DFT results

formula; space group; case; observed; theory; remark; VBM depth below vacuum [eV]
ordered Sn0.5Ge0.5F3(111) slab; Fm-3m, No. 225; top layer half a plane of Sn, then 3 F, from the bulk band edges; -; HSE06; -; 7.69
Ba2Cd2Cu2S5(001) slab; C2/m, No. 12; top layer half a plane of S, then S and Ba, from the bulk band edges; -; HSE06; -; 6.06
Cu2Ga2STe3(11-1) slab; C2, No. 5; top layer CuGaTeS, then Cu, from the bulk band edges; -; HSE06; -; 5.28
AgGaO4Zn2(101) slab; I-42m, No. 121; top layer half a plane of Ag, then O, from the bulk band edges; -; HSE06; -; 6.57
ClLuO4W(010) slab; P-1, No. 2; top layer Cl, then O, from the bulk band edges; -; HSE06; -; 9.10
Zr(C2O4)(OH)2(10-1) slab; C2/c, No. 15; top layer O, then H, from the bulk band edges; -; HSE06; -; 8.16
beta-SnSe; Cmcm; (111) surface, ending in SnSe over SnSe, from the bulk band edges; SnSe (orthorhombic (GeS-type, Pnma)): ionisation energy 4.92 eV ((100) face, XPS secondary cut-off); r2SCAN+rVV10; -; 4.59
KO2Sc(0001) slab; R-3m, No. 166; top layer half a plane of K, then O, from the bulk band edges; -; HSE06; "The ionisation energy lies outside the usual range, so it may be wrong; The electron affinity lies outside the usual range, so it may be wrong"; 1.64